C1 Fe4 Hf2 Sn1 (space group P4/mmm)
functional: PET-OMat-S (machine-learned potential)
formation energy: 0.4 eV/atom

Br4 Co1 Cr3 S4, two-dimensional structure
functional: PBE
calculated band-gap energy: 0.0 eV

ordered GaP$_{0.6}$As$_{0.4}$ (space group R3m)
functional: PBE
V/N: 22 A^3/atom

B1 Ga1 Sb2 (space group R3m)
functional: PBE+D3(BJ)
DOS within ~0.2 eV of E$_{F}$: 0.053 states/eV per atom

ordered InSe$_{0.5}$S$_{0.5}$, two-dimensional structure, +4% in-plane uniaxial strain perpendicular to the shortest lattice vector
functional: PBEsol+D3
conduction-band effective mass: 0.19 m0

O8 Si3 Zr1 (space group P2/m)
functional: HSE03
calculated band-gap energy: 2.6 eV

hcp Ru, under biaxial strain of -1.5% in the (10-10) plane
functional: r2SCAN
V/N: 13 A^3/atom
observed: unstrained Ru (P63/mmc): volume 13.57 Å³/atom (diffraction)

ScTaPb2Ge2 (space group C2), +4.5% biaxial strain in the (100) plane
functional: LDA
DOS within ~0.2 eV of E$_{F}$: 0.491 states/eV per atom

Co3 Mn3 Pt2 (space group P-4m2), uniaxial strain ε = +1% along [001]
functional: PBE
⟨ε$_{⊥}$⟩: -0.317 %

Hg1 S1 Te5 Zn5 (space group P3m1)
functional: LDA
remark: doubtful: the gap is so narrow that the bands may be crossed or inverted
calculated lowest direct bandgap: 0.044 eV

Co8 Nb1 Ta2 Ti1 (space group R3m), uniaxial strain ε = +1.6% along [0001]
functional: RPBE
DOS within ~0.4 eV of E$_{F}$: 1.422 states/eV per atom
spin polarization near E$_{F}$: -9.87 %
largest on-site spin moment: 0.299 μ_B

ordered Si$_{0.5}$Sn$_{0.5}$ (space group I-4m2)
functional: AM05
V/N: 21 A^3/atom